First-principles data

TiCo<sub>6</sub>Al<sub>6</sub> [Immm], -2% (001) biaxial strain by PBEsol => net magnetization 0.17 μB per atom
Sc3Te4 [C2/m] by r2SCAN => atomic volume 29.1 Å3/atom
niobium monoxide (NbO) [Pm-3m] by r2SCAN => atomic volume 12.5 Å3/atom; vs observed: volume 12.44 Å³/atom (diffraction)
Ga<sub>3</sub>B<sub>3</sub>As<sub>4</sub>Sb<sub>2</sub> [P3m1], -3.6% (0001) biaxial strain by r2SCAN => energy relative to the unstrained structure 29.37 meV per atom, average in-plane stress (tensile positive) -6.252 GPa
Fe3Co2Mn [P-3m1] by r2SCAN => atomic volume 11.7 Å3/atom
Sb<sub>4</sub>N<sub>6</sub>Se [Pnnm] by HSE06 => effective mass of electrons 0.32 m0
PbSbSe2I [No. 12] by B3PW91 => calculated band-gap energy 1.73 eV
Y2Pt2In [P4/mbm] by r2SCAN+SOC (remark: doubtful) => mean density of states in a window of roughly ±0.2 eV centred on E<sub>F</sub> 0.494 states/eV per atom
C14 TiCr<sub>2</sub> by rMS-RPBEl => calculated band-gap energy 0.00 eV
InSiTe3, sheet, +3% biaxial strain in its plane by LDA => valence band maximum below the vacuum level 5.56 eV
SmNiRuGe2 [I-4m2], at 3 GPa by HSE06 => net magnetization 1.19 μB per atom
spinel cadmium indate [Fd-3m], pressurized to 4 GPa by B1WC => calculated band-gap energy 2.41 eV
C24H16N2 [P21/c] by r2SCAN+D3(BJ) => hole effective mass (harmonic mean over directions) 3.304 m0
Ge7Si [P-4m2], +1% uniaxial strain along [100] by Tersoff (force field) (remark: without LO-TO splitting) => highest-frequency Γ mode without LO–TO splitting 430 cm-1
Pb4CdS2Se3 [R-3m] by HSE06 => B<sub>0</sub> 57 GPa
HfPd [P4/nmm], +1.5% (110) biaxial strain by PET-OMat-S (machine-learned potential) => energy relative to the unstrained structure 5.914 meV per atom, average in-plane stress (tensile positive) 3.324 GPa
orthorhombic silicon disulfide, +1% [001] uniaxial strain by rev-vdW-DF2 (remark: doubtful: it relaxed to a cell whose proportions differ from the given one's by over 8%) => atomic volume 24.3 Å3/atom; vs observed: unstrained SiS2 (Ibam): volume 24.65 Å³/atom (diffraction)
SnGe<sub>3</sub>O<sub>6</sub> [R3] by SCAN => effective mass of electrons 1.33 m0
PbMg<sub>3</sub>SeTe<sub>3</sub> [Pmm2] by PBEsol (remark: without LO-TO splitting) => highest-frequency Γ mode without LO–TO splitting 267 cm-1
ZrPt<sub>3</sub>Ge<sub>2</sub>Si<sub>2</sub> [Pm] by MACE-MPA-0 (machine-learned potential) => lowest optical phonon frequency at Γ (imaginary shown as negative) 50.48 cm-1
Ge<sub>6</sub>H<sub>16</sub>O<sub>4</sub>P<sub>2</sub> [P-1] by SevenNet-l3i5+D3(BJ) (machine-learned potential) => E<sub>form</sub> -0.29 eV atom⁻¹
Sb<sub>3</sub>Ga<sub>2</sub>N<sub>5</sub> [I-4m2] by r2SCAN => calculated band-gap energy 0.00 eV
LiBi<sub>4</sub>Ta<sub>3</sub>O<sub>14</sub> [C2/c] by r2SCAN (remark: doubtful) => effective mass of electrons 1.39 m0
NbCo<sub>2</sub>Pt [P4/mmm], at the lattice parameters of VCo<sub>2</sub>Pt by r2SCAN-L => net magnetization 0.22 μB per atom